Simulation summary

At the GGA-PBE level, CdTe (uniaxial [111] strain of -3%) shows a volume of 35.8 Å³ per atom. In the lab, unstrained CdTe (F-43m) shows a volume of 34.01 Å³/atom (diffraction). According to WC, ScYN2 (space group P3m1) has a mean electron effective mass of 0.68 electron masses.